Simulation summary

tetragonal Zn3LiZr4 [#123]
functional: r2SCAN meta-GGA
formation energy per atom: -0.15 eV per atom

Ga5PN2Sb2 [R3m]
functional: PET-OMAD-S (machine-learned potential)
V/N: 19.3 Å3/atom

rhombohedral CuNO3 [#167]
functional: DFT (PBEsol)
directionally averaged hole effective mass (harmonic mean): 1.984 m0
GH: 19.18 GPa
E_Hill: 53.31 GPa
stiffness matrix element C11: 132.3 GPa
stiffness matrix element C12: 87.73 GPa

rhombohedral GaAl2As3 [#146]
functional: r2SCAN+D3(BJ)
formation energy per atom: -0.54 eV per atom

rhombohedral RbN3 [#166], on the lattice of KN3
functional: evGW0@r2SCAN
calculated band-gap energy: 7.14 eV

rhombohedral Pb3SnO6 [#146]
functional: DFT (PBEsol)
remark: doubtful: the cell and its end members may not have kept one structure
mixing energy relative to Pb2O3 and Sn2O3 in the R-3 structure: 121.6 meV/atom

trigonal ZnLiCsO2 [#156]
functional: HSE06 hybrid DFT
calculated band-gap energy: 3.33 eV

cubic AlTi [#227]
functional: DFT-LDA
net magnetic moment μ: 0.00 Bohr magnetons per atom

wurtzite BeO, +2.25% shear strain between [1-100] and [11-20]
functional: PBEsol+D3(BJ)
total energy per atom referenced to zero strain: 1.689 meV/atom
stress in shear: 3.559 GPa

Ta3W2V [P4/mmm]
functional: HSE03
calculated band-gap energy: 0.00 eV

rhombohedral BiOsBa2O6 [#148], +1.5% uniaxial strain along [1-100]
functional: HSE06 hybrid DFT
remark: not the ground state
V/N: 15.3 Å3/atom

MgHf2C [P63/mmc]
functional: HSE06 hybrid DFT
electronic density of states near the Fermi level (within about 0.2 eV): 0.445 states/eV per atom

trigonal Ag2CaSe2 [#164]
functional: r2SCAN meta-GGA
formation energy per atom: -1.00 eV per atom

Fe7Pd [Im-3m]
functional: HSE06 hybrid DFT
net magnetic moment μ: 2.60 Bohr magnetons per atom

trigonal ZnCd7Te8 [#156]
functional: Stillinger-Weber (force field)
compression modulus: 44 GPa

Mg2SiO4 [Cmc21], +2.4% biaxial strain in the (001) plane, other dimensions held
functional: r2SCAN meta-GGA
lowest zone-center optical phonon frequency (negative if imaginary): 91.44 cm-1
mean electronic dielectric constant ε∞: 3.118
zero-frequency electronic refractive index (directional average): 1.766
measured: unstrained Mg2SiO4 (forsterite): refractive index 1.67 (at 589 nm, single value for birefringent crystal)

hexagonal SnAlSr [#187]
functional: PET-OMat-S (machine-learned potential)
GH: 27.03 GPa
E_Hill: 66.67 GPa
stiffness matrix element C11: 106.6 GPa
stiffness matrix element C12: 52.32 GPa
stiffness matrix element C13: 6.62 GPa
stiffness matrix element C33: 62.05 GPa

cubic AlNiRuHf [#216]
functional: DFT-LDA
V/N: 13.9 Å3/atom

MgZr2Rh [P4mm], at 1.5 GPa
functional: r2SCAN meta-GGA
V/N: 19.4 Å3/atom

trigonal KGeP [#156]
functional: r2SCAN meta-GGA
calculated band-gap energy: 1.04 eV

tetragonal LaOBr [#129]
functional: HSE06 hybrid DFT
calculated band-gap energy: 5.23 eV
measured: band gap 5.35 eV (powder, diffuse reflectance)

ZrO2 [Pca21], -0.5% biaxial strain in the (010) plane
functional: DFT (PBEsol)
total energy per atom referenced to zero strain: 0.674 meV/atom
average in-plane normal stress (+ tensile, − compressive): -1.930 GPa

monoclinic ScGaMgSe2Te2 [#5]
functional: PET-MAD-S 1.6 (machine-learned potential)
V/N: 30.9 Å3/atom

tetragonal NbTiPb2O6 [#123]
functional: PET-OMat-S (machine-learned potential)
GH: 74.85 GPa
E_Hill: 196.2 GPa
stiffness matrix element C11: 301.2 GPa
stiffness matrix element C12: 109.6 GPa
stiffness matrix element C13: 110.2 GPa
stiffness matrix element C33: 292.3 GPa

orthorhombic NbTaHf2Ge2 [#71], +4.5% shear strain between [001] and [010]
functional: HSE06 hybrid DFT
calculated band-gap energy: 0.00 eV

orthorhombic Cd3ZnCa4Si4 [#44]
functional: PET-MAD-S 1.6 (machine-learned potential)
remark: doubtful: the cell and its end members may not have kept one structure
mixing energy relative to CaZnSi and CaCdSi in the P63/mmc structure: 8.375 meV/atom

hexagonal GaAuTi4C2 [#187]
functional: BEEF-vdW
remark: doubtful: the average over energy may be far from the value at the Fermi level itself, and can even change the other way
electronic density of states near the Fermi level (within about 0.2 eV): 0.664 states/eV per atom

trigonal Zn2CsRbP2 [#164]
functional: optB86b-vdW
lowest zone-center optical phonon frequency (negative if imaginary): 48.62 cm-1

tetragonal InTe
functional: HSE06 hybrid DFT
formation energy per atom: -0.38 eV per atom
measured: formation enthalpy -71.2 kJ/mol (298.15 K, direct synthesis in a calorimetric bomb)

tetragonal Sr2K2AsP [#115]
functional: r2SCAN meta-GGA
V/N: 35.0 Å3/atom

orthorhombic Al3InP3Sb [#25], -1.5% biaxial strain in the (001) plane
functional: r2SCAN-L
calculated band-gap energy: 1.01 eV

cubic SnInLaSr [#216]
functional: r2SCAN meta-GGA
remark: without LO-TO splitting
maximum zone-center phonon frequency (no LO-TO splitting): 121 cm-1